Simulation summary

Within HSE06 with spin-orbit coupling, pseudocubic cadmium indium selenide is found to have a CBM spin splitting (HSE06) of 0.000 meV, a HSE06+SOC band gap of 1.78 eV, a VBM spin splitting (HSE06) of 0.000 meV, a ΔSO (HSE06+SOC) of 0.415 eV, a HSE06 conduction-band-edge Rashba constant of 0.03 eV Å and an αR (VBM, HSE06) of 0.05 eV Å. Experimentally, it has a band gap of 1.55 eV (photocurrent spectral response in a photoelectrochemical cell).
Within HSE06 with spin-orbit coupling, trigonal BaRhIrP₂ [P3₁21] is found to have a CBM spin splitting (HSE06) of 86 meV, a HSE06+SOC band gap of 0.23 eV, a VBM spin splitting (HSE06) of 45 meV, a HSE06 lowest direct band gap minus fundamental band gap, both including spin–orbit coupling of 0.11 eV and a valence-band-edge valley splitting calculated with HSE06 of 45 meV.